Calculated properties

In experiments on NaCl (Fm-3m), the volume is 22.43 Å³/atom (298 K, diffraction).
Q: What does DFT-PBEsol give for rock-salt NaCl in Fm-3m?
A: The average volume per atom is 22 Å3/atom.

When unstrained TiSi2 (Fddd) is measured, the plasma energy is 4.2 eV (Drude fit to optical constants).
Q: What does DFT-r2SCAN give for C54-titanium disilicide (uniaxial strain ε = +1.5% along [010])?
A: The DOS within ~0.2 eV of EF is 0.346 states/eV per atom, the directionally averaged bare plasma frequency is 5.324 eV, the direction-averaged resistivity scaling figure of merit (ρ0λ) is 11.93 10⁻¹⁶ Ω m², the E(ε) − E(0) is 3.014 meV per atom and the uniaxial stress (+ tensile, − compressive) is 4.578 GPa.

When In3La (Pm-3m) is measured, the formation enthalpy is -0.542 eV/atom (AuCu3 type, 298 K, calorimetry).
Q: What does DFT (LDA) give for In3La in Pm-3m, #221?
A: The E_form is -0.5 eV/atom.

Task: estimate the DFT (LDA) result for In2Na3S6Sc in C2/m, #12 (remark: doubtful).
Answer: mh* (harmonic average over directions) 1.061 m0

Q: What does DFT-PBEsol give for WMo2 in I4/mmm?
A: The elastic constant C13 is 187.1 GPa, the elastic constant C33 is 512.7 GPa, the elastic constant C44 is 121.7 GPa, the Poisson's ratio νH in the Hill approximation is 0.300, the vL (polycrystal) is 5.965 km s⁻¹ and the aggregate shear-wave velocity VS is 3.188 km s⁻¹.

Q: What does DFT-PBEsol give for Mo2TaW in P2/m, #10?
A: The lowest optical phonon frequency at Γ (imaginary shown as negative) is 146.4 cm^-1, the EPC constant λ is 0.195 and the electron mean free path at 300 K is 24.73 nm.

Task: estimate the WC result for Br2CsO6Rb in R3m, #160.
Answer: effective mass of electrons 0.74 m0

Q: What does PET-OMAD-S (machine-learned potential) give for ScAuSi in F-43m?
A: The Voigt–Reuss–Hill shear modulus is 44.31 GPa, the isotropic Young's modulus in the Voigt–Reuss–Hill (VRH) scheme is 118.7 GPa, the elastic constant C11 is 161.0 GPa, the elastic constant C12 is 103.5 GPa, the elastic constant C44 is 59.20 GPa and the Poisson's ratio νH in the Hill approximation is 0.339.

Task: estimate the PET-OMAD-S (machine-learned potential) result for CdTe2Zn in P-4m2, #115.
Answer: average volume per atom 31 Å3/atom

Q: What does WC give for GeSn in F-43m, #216 (-3% biaxial strain parallel to (001))?
A: The DOS within ~0.2 eV of EF is 0.049 states/eV per atom, the E(ε) − E(0) is 14.68 meV per atom and the mean in-plane stress σ∥ (positive = tensile) is -2.821 GPa.

Experiment gives CdSe (phase not stated) a band gap of 1.7 eV (bulk macrocrystals).
Q: What does HSE06@PBE give for CdSe in Cmc21?
A: The calculated band-gap energy is 1.4 eV.

Task: estimate the r2SCAN+D3(BJ) result for Ga3P2As in P3m1.
Answer: calculated band-gap energy 1.7 eV

Q: What does DFT-r2SCAN give for B2 IrAl in Pm-3m?
A: The directionally averaged bare plasma frequency is 4.350 eV and the direction-averaged resistivity scaling figure of merit (ρ0λ) is 24.01 10⁻¹⁶ Ω m².

As measured, unstrained BaBrF (P4/nmm) has a band gap of 8.3 eV (excitation spectrum threshold).
Q: What does DFT-PBEsol give for BaBrF in P4/nmm, #129 (constrained to the BaFCl lattice)?
A: The calculated band-gap energy is 4.5 eV.

Q: What does DFT-PBEsol give for CoCuIn2 in Fm-3m, #225 (remark: without LO-TO splitting)?
A: The highest phonon wavenumber at q = 0 (without LO–TO splitting) is 173 cm^-1.

Task: estimate the DFT-r2SCAN result for AlGaN2 in R3m, #160.
Answer: mh* (harmonic average over directions) 0.520 m0

Q: What does MS2 give for alpha-lithium aluminium oxide in R-3m, #166?
A: The calculated direct band gap is 7.261 eV.

Experiment gives unstrained CaF2 (Fm-3m) a smallest direct gap of 12.1 eV (far-UV reflectance).
Q: What does PBE0@PBE give for cubic calcium difluoride (+1.5% biaxial strain parallel to (001))?
A: The calculated direct band gap is 10.35 eV.

Q: What does PET-OMAD-S (machine-learned potential) give for Be3Te4Zn in P-43m, #215?
A: The aggregate shear-wave velocity VS is 2.594 km s⁻¹ and the θD^el is 298.5 K.

Task: estimate the CHGNet 0.3.0 (machine-learned potential) result for NiRu in P4/mmm, #123.
Answer: average volume per atom 12 Å3/atom

In experiments on NaBr (Fm-3m) at ambient pressure, the band gap is 7.1 eV.
Task: estimate the DFT-PBEsol result for rocksalt sodium bromide in Fm-3m, #225 (at a pressure of 1 GPa).
Answer: calculated direct band gap 4.203 eV

Task: estimate the DFT (LDA) result for Cu2GaInO4 in R-3m, #166.
Answer: effective mass of electrons 0.46 m0

Q: What does vdW-DF-cx give for TiPtSi in F-43m?
A: The E_form is -0.9 eV/atom.

In the lab, GeTiY (P4/nmm) shows a volume of 20.85 Å³/atom (diffraction).
Q: What does DFT (LDA) give for GeTiY in P4/nmm, #129?
A: The average volume per atom is 20 Å3/atom.

Q: What does r2SCAN+SOC give for NbSiC2 in P-4m2 (remark: doubtful: it includes the strain energy of another functional's geometry)?
A: The E_form is 0.0 eV/atom.

Q: What does DFT (LDA) give for defect chalcopyrite mercury gallium telluride?
A: The calculated direct band gap is 0.775 eV.

Task: estimate the DFT-PBEsol result for HInO2 in Pmn21.
Answer: B0 137 GPa

In experiments on Sb (R-3m) at ambient pressure, the volume is 30.14 Å³/atom (diffraction).
Q: What does PBE+SOC give for rhombohedral elemental antimony (at a pressure of 1 GPa)?
A: The average volume per atom is 31 Å3/atom.

When AlSb (sphalerite, F-43m) at ambient pressure is measured, the band gap is 1.6 eV (298 K).
Task: estimate the HSEsol result for AlSb in F-43m (at 4 GPa).
Answer: calculated band-gap energy 1.7 eV

Experiment gives unstrained BeTe (F-43m) a smallest direct gap of 4.2 eV.
Task: estimate the DFT-HSE06 result for zincblende beryllium telluride (uniaxial strain ε = -2% along [111]).
Answer: calculated direct band gap 4.250 eV

When Ir (Fm-3m) is measured, the electron–phonon coupling constant is 0.35 (fcc).
Q: What does DFT-PBEsol give for Ir (iridium) (remark: doubtful)?
A: The EPC constant λ is 0.397.

Q: What does rSCAN give for Cl4Li3Na in Pm-3m, #221?
A: The calculated band-gap energy is 6.7 eV.